Within PBEsol, rutile TiO2 (space group P42/mnm) is found to have a volume per atom of 10.4 Å³/atom. Experimentally, it has a volume of 10.38 Å³/atom (diffraction).
Within rev-vdW-DF2, IrPt (space group P-6m2, hexagonal) (1 + 1 superlattice) is found to have a mean density of states in a window of roughly ±0.4 eV centred on E_F of 1.567 states/eV per atom.
InMnO3 (space group P6_3/mmc, hexagonal) was studied in PBEsol (remark: not the ground state), where its volume per atom equals 11.5 Å³/atom.
TaNbMo2As4 (space group Pm) (1 + 1 superlattice) was studied in PBE, where its mean separation ⟨d⟩ between niobium and its 6 closest neighbors equals 2.675 Å and its mean separation ⟨d⟩ between tantalum and its 6 closest neighbors equals 2.674 Å.